DFT results

## L10 CoPt
LDA results
cell volume per atom: 12.6 Å³ per atom
experiment: volume = 13.34 Å³/atom (diffraction)

## monoclinic RbNaTeBr4Cl2 [C2]
PET-OMAD-S+D3(BJ) (machine-learned potential) results
remark: doubtful: it relaxed to a cell whose proportions differ from the given one's by over 8%
cell volume per atom: 33.2 Å³ per atom

## trigonal Zr2N2S [P-3m1], uniaxially strained by -1.6% along [0001]
MACE-MPA-0+D3(BJ) (machine-learned potential) results
cell volume per atom: 14.4 Å³ per atom
experiment: unstrained Zr2N2S (P-3m1): volume = 14.43 Å³/atom (diffraction)

## monoclinic Na2MgZrS4 [P2/m]
MS0 results
cell volume per atom: 20.0 Å³ per atom

## CdSc4P4S [R3m]
PET-OMAD-S (machine-learned potential) results
cell volume per atom: 25.2 Å³ per atom

## NaCl-type CdSe, biaxially strained by -2.4% in the (110) plane
PBEsol results
cell volume per atom: 21.7 Å³ per atom
experiment: unstrained CdSe (P63mc): volume = 28.05 Å³/atom (diffraction)

## wolframite-type MgWO4 [P2/c]
TM results
cell volume per atom: 11.0 Å³ per atom
experiment: volume = 11.00 Å³/atom (diffraction)

## rhombohedral Ga2Al2BSb5 [R3m]
PBEsol results
cell volume per atom: 26.6 Å³ per atom